Calculated properties

[GGA-PBEsol] yttrium scandium indium nitride (Y6ScInN8) in R-3m, -2% (10-10) biaxial strain: lattice parameter along the a axis = 3.408 Å, unit-cell parameter c = 64.43 Å, density = 6.292 g/cm³, average nearest-neighbour interatomic distance = 2.345 Å, shortest Y nearest-neighbour distance = 2.342 Å, longest center-to-vertex distance in the Y coordination polyhedron = 2.428 Å
[r²SCAN] ilmenite-type MnSnO3: volume per atom = 12.1 Å³ per atom; vs lab value: volume = 12.02 Å³/atom (diffraction)
[PET-OMat-S (machine-learned potential)] TiMo4 in R-3m: volume per atom = 16.3 Å³ per atom
[rigid-ion Morse (force field)] magnesium aluminum tin oxide (MgAl2SnO6) in R32: volume per atom = 9.6 Å³ per atom
[GGA-PBEsol] strontium hafnium titanium oxide (Sr2HfTiO6) in I4/m, -1% (001) biaxial strain (remark: doubtful): harmonic mean of the directional hole effective masses = 1.857 m_e
[GGA-PBE] ordered AlP0.6As0.4 in R3m: lattice parameter along the a axis = 3.956 Å, unit-cell parameter c = 48.46 Å, density = 2.865 g/cm³, average nearest-neighbour interatomic distance = 2.406 Å, shortest As nearest-neighbour distance = 2.445 Å, longest center-to-vertex distance in the As coordination polyhedron = 2.475 Å
[non-SCC DFTB (tight binding)] SiC in P-6m2: volume per atom = 11.6 Å³ per atom; vs lab value: SiC (R3m): volume = 10.36 Å³/atom (diffraction)
[PBE+D3(BJ)] titanium sulfide (TiS2) in P-3m1, using the SnS2 cell parameters (remark: without LO-TO splitting): top zone-centre optical mode = 288 cm^-1